First-principles data

When Ti2NaO4 (space group Fd-3m) is calculated with GFN1-xTB (tight binding), the V/N is 9.1 A^3/atom. In the lab, Ti2NaO4 (Pnma) shows a volume of 10.51 Å³/atom (diffraction).
When BeGeAs2(11-20) surface (space group P3m1) (t_film = 3.8 Å) is calculated with DFT (PBE), the theoretical Eg is 1.43 eV.
We ran r2SCAN meta-GGA on GaInSe3(11-20) surface (space group R3c) (t_film = 10.2 Å) (remark: doubtful: it includes the strain energy of another functional's geometry) and found that its specific surface energy is 0.22 J m⁻².
We ran rSCAN on ZnLi3 (space group Fm-3m) and found that its density of states N(E) averaged over approximately EF ± 0.4 eV is 0.403 states/eV per atom.
We ran DFT-LDA on the (11-20) surface of Sn2AsI (space group R-3m) (6.4 Å film) and found that its density of states N(E) averaged over approximately EF ± 0.2 eV is 0.353 states/eV per atom.
When a thin film exposing the (001) face of MoW2Si6 (approximately 10 Å in thickness, {100}-oriented in the parent tetragonal frame, niobium in place of the outermost tungsten) is calculated with DFT (PBE), the work function φ is 4.71 eV.
We ran PBE+D3(BJ) on GaAl3In4S2Se6 (space group P3m1) (remark: doubtful: the cell and its end members may not have kept one structure) and found that its mixing enthalpy with respect to P3m1 In2Ga2SSe3 and P3m1 In2Al2SSe3 is -4.609 meV/atom.
We ran DFT (PBEsol) on a neutral O vacancy (site 1 of 8) in Hf3ZrO8 (space group P1) (24-atom cell) and found that its theoretical maximum gap around the Fermi energy is 2.295 eV and its theoretical gap between the highest occupied and lowest unoccupied levels is 1.231 eV.